Simulation summary

WC predicts that SrPd2Sn2 [I4/mmm] (remark: doubtful: it includes the strain energy of another functional's geometry) has a ΔHf of -0.71 eV atom⁻¹.
DFT (LDA) gives MgAgCu2 [P4/mmm] an average volume per atom of 13.5 Å³/atom.
Experimentally, RbScS2 (R-3m) has a volume of 23.98 Å³/atom (293 K, diffraction). SCAN predicts that RbScS2 [P63/mmc] has an average volume per atom of 24.2 Å³/atom.
RS-DDH gives chalcopyrite CuBSe2 [I-42d, No. 122] (+1.5% uniaxial strain parallel to [110]) a calculated lowest direct bandgap of 2.220 eV.
DFT-r2SCAN predicts that CaHN [I4mm, No. 107] (in the SrHN lattice) has a calculated lowest direct bandgap of 2.056 eV.
PET-OMat-S (machine-learned potential) predicts that Cd4Se2STe [Pm, No. 6] has a ΔHf of -0.57 eV atom⁻¹.
r2SCAN+D3(BJ) gives Ga2CdGeO6 [P-3m1, No. 164] a frequency of the lowest Γ-point optical mode (negative values denote imaginary frequencies) of 43.03 1/cm.
r2SCAN+D3(BJ) predicts that Ta4Sr2Ca3Ba3O18 [P-6, No. 174] has an average ε∞ of 3.583, a n_avg (long-wavelength limit, mean over directions) of 1.893 and a birefringence Δn (ne − no) of -0.108.
DFT-PBEsol gives Ti5Co [P4/mmm] a magnetization M of 0.02 μB per atom.
DFT-PBEsol gives AlGaN2 [R3m] an average volume per atom of 10.9 Å³/atom.
When unstrained AlMn (τ, P4/mmm) is measured, the ordered moment is 1.94 μB (for Mn). r2SCAN+SOC gives AlMn [Pm-3m, No. 221] (biaxially strained by +1.6% in the (110) plane, cell otherwise fixed) a density of states within about 0.2 eV of the Fermi energy of 0.516 states/eV per atom, a maximum local spin moment of 3.414 μ_B and a maximum on-site orbital magnetic moment (absolute value) of 0.011 μ_B.
DFT-PBEsol predicts that Bi3SbS4O4 [Amm2, No. 38] has a ΔHf of -0.84 eV atom⁻¹.
optB88-vdW gives Ti3ZrN2S2 [P3m1, No. 156] a density of states within about 0.2 eV of the Fermi energy of 0.451 states/eV per atom.
DFT-HSE06 predicts that In2GaZr [I4/mmm, No. 139] has an average volume per atom of 20.6 Å³/atom.
PET-OMAD-S (machine-learned potential) predicts that Al4Ti2Sc [I4/mmm, No. 139] has a ΔHf of -0.41 eV atom⁻¹.
PET-OMAD-S (machine-learned potential) predicts that ordered AlP0.8As0.2 [I-4m2, No. 119] (-1.2% uniaxial strain parallel to [100]) has a total energy per atom referenced to zero strain of 1.118 meV/atom and a uniaxial stress (+ tensile, − compressive) of -1.393 GPa.
r2SCAN+rVV10 gives V2Sr3O6 [I4/mmm, No. 139] a magnetization M of 0.33 μB per atom.
DFT-HSE06 predicts that V2Al3 [C2/m] (-2% uniaxial strain along [001]) has a calculated VBM–CBM gap of 0.00 eV.
GFN1-xTB (tight binding) predicts that Ru7Al [P-6m2] has an average volume per atom of 13.8 Å³/atom.
DFT (LDA) predicts that ScFe2MoN [P4/mmm, No. 123] (remark: not the ground state; doubtful: it includes the strain energy of another functional's geometry) has a ΔHf of -0.43 eV atom⁻¹.
DFT-r2SCAN predicts that Y2SeS2 [C2/m, No. 12] has a harmonic mean of the directional hole effective masses of 0.579 m_0, a maximum zone-centre phonon frequency ω_max of the modelled cell of 298.8 1/cm and a formation energy referenced to the C2/m phases of Y2Se3 and Y2S3 of -2.637 meV/atom.
DFT-PBEsol gives Zn2Hg2BeSe5 [I-4m2, No. 119] (uniaxial [100] strain of +2.4%, laterally clamped) a frequency of the lowest Γ-point optical mode (negative values denote imaginary frequencies) of 25.14 1/cm.
MACE-MPA-0 (machine-learned potential) gives In3Ca [Pm-3m, No. 221] a longitudinal wave velocity of the polycrystalline aggregate of 2.997 km s⁻¹, a transverse acoustic velocity vT in polycrystalline form of 1.731 km s⁻¹ and a Debye temperature from elastic constants of 192.1 K.
DFT-r2SCAN gives SnCdLi2Br6 [R3, No. 146] (biaxially strained by +1.5% in the (10-10) plane, cell otherwise fixed) a frequency of the lowest Γ-point optical mode (negative values denote imaginary frequencies) of 45.80 1/cm.
DFT-HSE06 predicts that YSeCl [F-43m, No. 216] has a calculated VBM–CBM gap of 3.43 eV.
When unstrained ZnGeAs2 (chalcopyrite, I-42d) is measured, the band gap is 1.15 eV (at Γ). DFT-HSE06 gives chalcopyrite ZnGeAs2 [I-42d] (-3% uniaxial strain along [100]) a calculated VBM–CBM gap of 0.95 eV.
DFT-HSE06 predicts that ZnCd4STe4 [R3m, No. 160] (under biaxial strain of -1.5% in the (11-20) plane) has an average volume per atom of 31.4 Å³/atom.
DFT-PBEsol gives ordered Ba0.75Sr0.25O [Cmmm, No. 65] an average volume per atom of 19.7 Å³/atom.
AM05+SOC predicts that Mg2CaH6 [P4/mmm, No. 123] (in the SrMg2H6 lattice) has a calculated lowest direct bandgap of 2.344 eV.
DFT-HSE06 gives Rh3Hf2Sc [P4/mmm, No. 123] a bulk modulus K of 163 GPa.
Experimentally, unstrained IrAs2 (P21/c) has an optical gap of 1.0 eV (300 K, direct, approximate). DFT-HSE06 gives IrAs2 [P21/c, No. 14] (in the CoAs2 lattice) a calculated VBM–CBM gap of 1.56 eV.
PET-OMat-S (machine-learned potential) predicts that BiHfZn [P4/nmm, No. 129] (remark: without LO-TO splitting) has a highest optical phonon frequency at Γ of 166 1/cm.